According to PET-MAD-S 1.6 (machine-learned potential), TaW3Si8 [Cmmm] has a V/N of 13.6 Å³ per atom.
According to MACE-MPA-0 (machine-learned potential), rhombohedral Ti3AlO6 [R3] has a V/N of 10.2 Å³ per atom.
According to GGA-PBEsol, cubic LiRhAl2 [Fm-3m] has a V/N of 13.4 Å³ per atom. Measurements on it find a volume of 13.35 Å³/atom (diffraction).
At the DFT-LDA level, rhombohedral ScSbSeTe2 [R3m] shows a V/N of 27.7 Å³ per atom.
According to GGA-PBEsol, InGaNAs [Pmc21] has a V/N of 18.5 Å³ per atom.
According to SevenNet-l3i5+D3(BJ) (machine-learned potential), triclinic YTaBr7Cl [P1] has a V/N of 32.1 Å³ per atom.
According to r2SCAN meta-GGA, CsCl-type TiFe has a V/N of 12.7 Å³ per atom. As measured, it has a volume of 13.18 Å³/atom (diffraction).
At the GGA-PBEsol level, tetragonal SrTiO3 [I4/mcm] shows a V/N of 11.8 Å³ per atom. Measurements on it find a volume of 11.84 Å³/atom (diffraction).
At the GGA-PBEsol level, MnP [Pnma] shows a V/N of 11.6 Å³ per atom. When MnP (Pnma) is measured, the volume is 12.34 Å³/atom (diffraction).
According to PET-MAD-S 1.6 (machine-learned potential), tetragonal La2CrO6 [I-42m] has a V/N of 15.7 Å³ per atom. Experimentally, La2CrO6 (C2/c) has a volume of 14.26 Å³/atom (diffraction).
According to CHGNet 0.3.0 (machine-learned potential), hcp cesium has a V/N of 119.2 Å³ per atom. When Cs (Im-3m) is measured, the volume is 110.45 Å³/atom (5 K, diffraction).
According to MACE-MPA-0+D3(BJ) (machine-learned potential), beta-silicon nitride has a V/N of 10.4 Å³ per atom. Measurements on it find a volume of 10.40 Å³/atom (295 K, diffraction).